Calculations on NaBrO3 (P213) with B3LYP yield a total (electronic + ionic) dielectric constant of 6. Experiment gives NaBrO3 (P213) a static permittivity of 5.7 (298 K, at 1 kHz, constant stress).
Calculations on columbite Nb2CoO6 with HSE06+D3 (remark: D3 may have made this false) yield a theoretical minimum direct band gap of 3.74 eV.
Calculations on Dy-211 (CuDy2BaO5) with RPBE (remark: 4f moments left out) yield a Cu spin magnetic moment m_s of 0.54 μ_B.
With PBEsol with ACBN0's U's, we obtain for monoclinic NiP2 (C2/c) (on the r2SCAN structure) a theoretical bandgap of 0.8 eV. Measurements on it find a band gap of 0.73 eV (optical absorption edge at room temperature).
Calculations on B1 RbH with MS2 yield a cell volume per atom of 27 Å3/atom. In the lab, it shows a volume of 27.50 Å³/atom (diffraction).
With r²SCAN, we obtain for NaTl-type AlLi a cell parameter a of 6.343 Å. Measurements on it find a = 6.37 Å (δ, cubic).
Calculations on Ba2B10O17 (P-1, No. 2) with optB88-vdW yield a formation energy of -2.8 eV atom⁻¹.
Calculations on marcasite-type FeSe2 (Pnnm, No. 58) with AM05 yield an orientation-averaged shear modulus G of 104 GPa, an effective isotropic Young modulus Y of 249 GPa, an isotropic Poisson's ratio of 0.199, a second-order elastic constant C11 of 242 GPa, a second-order elastic constant C12 of 53.2 GPa and a second-order elastic constant C13 of 100 GPa.
Calculations on ZnCs2Ge3S8 (P2_1/c, No. 14) (structure relaxed with r2SCAN+rVV10) with HSE06 (remark: it relaxed far from the starting structure) yield a theoretical minimum direct band gap of 3.27 eV.
With vdW-DF-cx, we obtain for Heusler AlTiCo2 (Fm-3m, No. 225) a cell parameter a of 5.774 Å. When it is measured, a = 5.846 Å (L21 Heusler, polycrystal, X-ray Debye-Scherrer).
Calculations on Cu3Bi6S10I (Pnma, No. 62) with r2SCAN+D3 yield a cell parameter a of 17.428 Å, a b-axis length of 3.975 Å and a cell length c of 27.225 Å. Experimentally, Cu3Bi6S10I (Pnma) has a = 17.476, b = 4.008, c = 27.391 Å (296 K, diffraction, on the paper's own axes).
Calculations on otavite (CdCO3) (R-3c, No. 167) with optB86b-vdW yield a bulk modulus B of 101 GPa. Measurements on it find a bulk modulus of 97 GPa (calcite structure, powder, 300 K, high-pressure energy-dispersive XRD).
With RPBE, we obtain for orthorhombic FeYO3 a theoretical minimum direct band gap of 0.76 eV. Measurements on it find a band gap of 2.6 eV.
With QSGW with the vertex, we obtain for Na2ZnGe2S6 (Cc) (on the r2SCAN structure) a theoretical minimum direct band gap of 4.50 eV. Measurements on it find a band gap of 3.25 eV.
Calculations on Sn3Zr5 (P6_3/mcm, No. 193) with HSE06+D3 yield a formation energy of -0.8 eV atom⁻¹. As measured, it has a formation enthalpy of -569.6 kJ/mol (direct synthesis calorimetry).
With HSE06, we obtain for TiBa2O4 (P2_1/c, No. 14) a theoretical minimum direct band gap of 5.88 eV.